Formula & Symmetry & Case & Method & Remark & Result & observed \\
\hline
ordered Hg0.25Cd0.75In2Se4 & P-4m2, #115 & - & r²SCAN+rVV10 & - & magnetic moment 0.0 μB per atom & - \\
Ba3IF5 & P4/nmm & - & r2SCAN & - & theoretical direct gap E_g^dir 4.57 eV & - \\
Tl2Cu5Te5 & Cmcm, #63 & - & PBEsol & - & compression modulus 35 GPa & - \\
palladium(II) fluoride (PdF2) & I4/m, #87 & - & r2SCAN & - & compression modulus 44 GPa & - \\
Ba2BiV2O7(PO4) & P21/c, #14 & (10-1)-oriented surface & r2SCAN & - & surface energy 0.5 J m⁻² & - \\
MgHg2Cd8ReS12 & P1 & - & r²SCAN+rVV10 & - & volume 25 A^3/atom & - \\
Hf3WOs2N(110) & Fd-3m, #227 & - & r2SCAN & - & surface energy 2.9 J m⁻² & - \\
ReSb5O12(SO4)4 & P-1, #2 & - & r²SCAN+rVV10 & - & density 4.96 g cm⁻³; decomposition energy ΔE_d (compound minus competing phases) 19 meV atom⁻¹; crystal binding energy relative to isolated atoms 4.40 eV/atom & - \\
vanadium(V) oxide (V2O5) & Pnnm, #58 & - & r²SCAN+U & - & formation energy -2.3 eV/atom & V2O5 (Pmmn): formation enthalpy = -373 kcal/mol (298 K) \\
LiTi5Sb3 & P63/mcm, #193 & - & r2SCAN & - & shear modulus G 57 GPa; Young's modulus (Y) 144 GPa & - \\
PdPtRu2Te8(100) & P-1, #2 & sites: 2 & RPA, on RPBE's structures & - & ΔE_ads of CO at the RPA level -1.46 eV & - \\
CoPd(111) & Cmcm, #63 & - & r2SCAN & - & *H2O adsorption energy ΔE from r2SCAN -0.61 eV; *NH3 adsorption energy ΔE from r2SCAN -0.98 eV; H2O adsorption energy minus NH3 adsorption energy with the r2SCAN meta-GGA functional 0.37 eV & - \\
Zr2O3Se & P4/nmm, #129 & - & r²SCAN+rVV10 & - & volume 14 A^3/atom & - \\
Ca3Mg2Cu2As4 & P-3m1 & - & r2SCAN & - & formation energy -1.0 eV/atom & - \\
Ba5La3Sb6 & P21 & - & r²SCAN+rVV10 & - & E_surf for the lowest-energy termination of the most easily formed face 0.56 J m⁻²; work function Φ for the most stable facet and termination 2.19 eV & - \\
NiAl2GeO6 & R3, #146 & - & r²SCAN+U & the magnetic order is undecided & FM stabilisation energy against the most favourable competing order 0.0 meV per magnetic atom & - \\
SnSbTe3(001) & P21/m, #11 & - & r²SCAN+rVV10 & - & surface energy 0.2 J m⁻² & - \\
Mg15BeSnSi15As32(10-1) & P1, #1 & - & r2SCAN & - & surface energy 0.8 J m⁻² & - \\
MoGeSi(001) & P4/nmm, #129 & slab: large & RPBE & - & H adsorption energy (RPBE) 0.15 eV; Cl adsorption energy (RPBE) -0.53 eV; RPBE adsorption energy difference E_ads(H) − E_ads(Cl) 0.68 eV & - \\
δ-FeAl3Si2(010) & Pbcn, #60 & spin-restricted & r2SCAN & - & surface energy 1.5 J m⁻² & - \\
Gd2Th2UO10 & C2/m & - & r2SCAN & - & compression modulus 195 GPa & - \\
Nb6HgAl & P4/nmm, #129 & - & r2SCAN & - & formation energy -0.1 eV/atom & - \\
Ba2WO5 & Pnma, #62 & - & HSE06 & - & theoretical direct gap E_g^dir 4.32 eV & band gap = 3.9 eV (powder, UV-vis diffuse reflectance) \\
Be4Si3BC3N & R3m, #160 & - & r2SCAN & - & formation energy -0.4 eV/atom & - \\
La3Pd4Sb4 & Immm, #71 & H interstitial & r2SCAN & - & single-atom hydrogen binding energy in the host 0.41 eV; ΔV on adding one H atom 0.8 Å3; change in total magnetic moment of the cell on adding one H atom 0.00 μB & - \\
LaBi4Ni2O4 & I4/mmm, #139 & - & r²SCAN+rVV10 & - & volume 19 A^3/atom & - \\
Rb4MgBr6 & R-3c, #167 & - & r²SCAN+rVV10 & - & magnetic moment 0.0 μB per atom & - \\
Bi4InTe7 & P-3m1 & (0001) surface & RPBE & - & adsorption energy of CO calculated with the RPBE functional -0.01 eV & - \\
Cd6HfO8 & Fm-3m, #225 & - & r2SCAN & - & area-averaged γ of the equilibrium crystal shape (ECS) 0.84 J m⁻²; degree of flatness of the equilibrium particle shape 1; elongation of the Wulff shape 1; E_form (5 nm NP) -1.594 eV/atom & - \\
Ba2SbBr(0001) & R-3m, #166 & - & r2SCAN & - & surface energy 0.3 J m⁻² & - \\
strontium germanate (SrGeO3) & Pm-3m, #221 & - & r2SCAN & - & volume 11 A^3/atom & SrGeO3 (C2/c): volume = 15.91 Å³/atom (293 K, diffraction) \\
Ac8Rh3Pd21 & P4/mmm & - & r2SCAN & the magnetic order is undecided & magnetic moment 0.1 μB per atom & - \\